First-principles data

Q: What does DFT-PBE give for FeSi-type RuSi (P213)?
A: The Voigt–Reuss–Hill shear modulus is 100.6 GPa, the E_Hill is 259.9 GPa, the C11 is 294.2 GPa, the C12 is 164.9 GPa and the C44 is 135.4 GPa.

Q: What does DFT-PBEsol give for zinc-blende CdS (F-43m) (remark: doubtful)?
A: The static εr is 9.9.
In experiments on CdS (P63mc), the static permittivity is 9.53 (compressional-mode transducer orientation).

Q: What does DFT-r2SCAN give for Hf3NbO8 (Pm-3m, no. 221) ((001) biaxial strain, ε = -1.5%)?
A: The strain energy is 10.07 meV atom⁻¹ and the average in-plane normal stress (+ tensile, − compressive) is -10.08 GPa.

Q: What does DFT-PBE give for K7CrSb4 (Pmn21)?
A: The ΔEf is -0.27 eV per atom.

Task: estimate the DFT-PBE result for ordered AlP0.25As0.75 (Pmm2, no. 25) (in the unit cell of Ga4PAs3).
Answer: computed energy gap 1.29 eV

Task: estimate the DFT-PBE result for V3Sb2Se3 (P-62m, no. 189).
Answer: density of states N(E) averaged over approximately EF ± 0.2 eV 0.721 states/eV per atom, spin polarisation in the vicinity of the Fermi level 55.65 % and maximum local spin moment 1.265 Bohr magnetons

Q: What does GFN1-xTB (tight binding) give for α-Ti (P63/mmc) (-1% biaxial strain in the (0001) plane)?
A: The volume is 18.0 Å^3/atom.
When unstrained Ti (P63/mmc) is measured, the volume is 17.64 Å³/atom (diffraction).

Q: What does PBE+D4 give for ordered InP0.2As0.8 (R3m, no. 160)?
A: The lowest q = 0 optical phonon frequency ν_opt (minus sign if imaginary) is 27.96 1/cm.

Task: estimate the PET-MAD-S 1.6 (machine-learned potential) result for In2Ga2P3Sb (Pm).
Answer: bulk modulus B 61 GPa

Task: estimate the DFT (LDA) result for GeScBiTe4 (Cmme, no. 67) (remark: doubtful: it includes the strain energy of another functional's geometry).
Answer: ΔEf -0.39 eV per atom

Q: What does DFT-PBE give for TaNbRu5Co (Pmm2, no. 25)?
A: The total magnetic moment per atom is 0.03 μB per atom.

Task: estimate the DFT-PBE result for HgBe4Te5 (I-4, no. 82).
Answer: directionally averaged hole effective mass (harmonic mean) 0.272 mₑ